Simulation summary

DFT (PBEsol) run on GaNbC2 (space group P63mc) finished: bulk modulus B = 158 GPa
PET-MAD-S 1.6 (machine-learned potential) run on VZn2Al (space group P4/mmm) finished: bulk modulus B = 120 GPa
PET-MAD-S 1.6 (machine-learned potential) run on ordered Hf0.5Ti0.5N (space group P-6m2) finished: bulk modulus B = 234 GPa
SevenNet-l3i5 (machine-learned potential) run on TaNb2C3 (space group Amm2) finished: bulk modulus B = 302 GPa
PET-MAD-S 1.6 (machine-learned potential) run on WCuAl4 (space group Cmme) finished: bulk modulus B = 100 GPa
DFT (PBEsol) run on WN (space group P-6m2), on the lattice of NbN finished: bulk modulus B = 321 GPa; vs lab value: unstrained WN (P-6m2): bulk modulus = 383 GPa
SevenNet-l3i5 (machine-learned potential) run on PbGe (space group P63mc), fixed SnGe cell finished: bulk modulus B = 98 GPa
PET-OMat-S (machine-learned potential) run on Fe3Pd2 (space group I4/mmm) finished: bulk modulus B = 157 GPa
DFT (PBE) run on HgBe3S4 (space group P3m1) finished: bulk modulus B = 76 GPa
GFN1-xTB (tight binding) run on Al5GaAs6 (space group P31m) finished: bulk modulus B = 65 GPa
PET-OMat-S (machine-learned potential) run on HfTaCSi (space group R3m) finished: bulk modulus B = 178 GPa
EAM (force field) run on TiCoNi2Al2 (space group Amm2) (remark: doubtful: it relaxed to a cell whose proportions differ from the given one's by over 8%) finished: bulk modulus B = 85 GPa